Calculated properties

According to r2SCAN, Ti4MoC4 [I4/m, no. 87] (plane: (0 0 1), along: 1 0 0) has a shear strength of the perfect crystal of 24.8 GPa and a shear strain corresponding to the ideal shear strength of 30 %.
At the r2SCAN level, MnCu4Sn [F-43m, no. 216] shows a G-modulus of 63 GPa and an E of 163 GPa.
At the r2SCAN level, Sc2Rh3Au3 [Pmmm, no. 47] shows a formation enthalpy of -0.70 eV atom⁻¹.
According to AFQMC on cohesion (with the RPA's size correction), CdAsP [I2_12_12_1, no. 24] has an E_coh (AFQMC) of 2.60 eV atom⁻¹ and a correlation share of E_coh of 65 %.
At the r2SCAN level, Ti3P [P4_2/n, no. 86] shows a volume per atom of 15.4 Å^3/atom.
According to the RPA on formation and cohesion (on r²SCAN's orbitals), Mg3WN4 [Pmn2_1, no. 31] has a random-phase-approximation (RPA) formation energy of -0.95 eV atom⁻¹ and a cohesive energy E_coh from ACFDT-RPA of 4.91 eV atom⁻¹.
According to a photovoltaic cell's simulation (drift-diffusion, with HSE06's gap and AMSET on r²SCAN's bands), Ag2InGaTe2Se2 [C2, no. 5] has a light-to-electricity conversion efficiency under the lamp of 5.67 %, a fill factor under lamp illumination of 54 %, a short-circuit current per unit incident power under lamp illumination of 451 mA/W and a Voc (lamp illumination) of 0.23 V.
At the r²SCAN+U level, MgV6O5F19 [P1] shows a G-modulus of 16 GPa and an E of 39 GPa.
At the r2SCAN level, the (101) face of CuGaGeS4 [I-4, no. 82] shows a specific surface energy of 0.55 J m-2.
According to r2SCAN, the (11-24) face of Ni2In-type MnNiGa has a specific surface energy of 1.64 J m-2.
At the PBEsol level, Fe5Ni2 [C2/m, no. 12] shows a G-modulus of 127 GPa and an E of 316 GPa.
At the r²SCAN+rVV10 level, the (100) face of germanium disulfide [Ibam, no. 72] shows a specific surface energy of 0.13 J m-2.
According to r2SCAN, Sr3CrN3 [P6_3/m, no. 176] has a G-modulus of 33 GPa and an E of 83 GPa.
According to r2SCAN, Mn3CoP4 [Pm, no. 6] has a calculated VBM–CBM gap of 0.00 eV.
According to r2SCAN, the (100) face of ordered AlAs0.875P0.125 [F-43m, no. 216] has a specific surface energy of 1.24 J m-2.
At the r2SCAN level, YAlCO [P6_3mc, no. 186] shows a G-modulus of 108 GPa and an E of 265 GPa.
At the HSE06 level, Er3ScS6 [P2_1/m, no. 11] shows a volume per atom of 21.5 Å^3/atom.
At the r²SCAN+rVV10 level, BaIn2Te4 [Cccm, no. 66] shows a volume per atom of 37.8 Å^3/atom.
At the r2SCAN level, Ti2Cu [I4/mmm, no. 139] shows a bulk modulus K of 134 GPa.
According to r2SCAN, the (0001) face of GdZnAlGe2 [P3m1, no. 156] has a specific surface energy of 0.90 J m-2.
At the r2SCAN level, GaAl2N3 [Cmc2_1, no. 36] shows a mass per unit volume of 4.28 g/cm^3, a ΔE vs. competing phases of 2 meV/atom and a cohesive energy (E_coh) of 5.37 eV atom⁻¹.
At the r²SCAN+U level, Na8Ti5O14 [P-1, no. 2] shows a volume per atom of 11.7 Å^3/atom.
According to spin-polarised G₀W₀@r²SCAN (with PBEsol+U's spin-orbit coupling added), ferric titanate [Cmcm, no. 63] (start: r²SCAN) has a spin–orbit-corrected G₀W₀(r²SCAN) bandgap of 2.84 eV, an exchange splitting of the conduction band edge from G0W0 on top of r2SCAN including spin-orbit coupling of 0.00 eV and an E(lowest empty d) − E_CBM (G₀W₀/r²SCAN + SOC) of 0.00 eV.
According to HSE06, alpha-cristobalite silica has a calculated VBM–CBM gap of 7.51 eV. In the lab, SiO2 (quartz, P3121) shows a band gap of 9.0 eV (approximate).
According to r2SCAN, Ca2Pt3O8 [R-3m, no. 166] has a volume per atom of 13.2 Å^3/atom. Experimentally, it has a volume of 13.13 Å³/atom (diffraction).
According to AMSET (on r²SCAN's bands), hexagonal ErInO3 has a μ_e in the photovoltaic cell of 108.6 cm2/V·s and a hole drift mobility in the PV cell of 7.4 cm2/V·s.
According to r2SCAN, CsCl-type ruthenium monosilicide has a magnetization M of 0.00 μB/atom.
At the r2SCAN level, Ti2B3 [Cmcm] shows a calculated VBM–CBM gap of 0.00 eV.
According to r²SCAN+rVV10, CuMn5Te8 [F-43m, no. 216] has a volume per atom of 26.7 Å^3/atom.
According to r²SCAN+rVV10, Rh4Si3As [Pm, no. 6] has a G-modulus of 100 GPa and an E of 258.1 GPa.
At the HSE06 level, Rb3Ir2H9 [P6_3/mmc, no. 194] shows a calculated smallest valence-to-conduction band separation at the same k-point of 3.57 eV.
At the diffusion Monte Carlo on cohesion (with LDA's fixed nodes, against r²SCAN) level, Ca2ScSbO6 [P21/c] shows a ΔE_coh (DMC − DFT) of 0.02 eV atom⁻¹.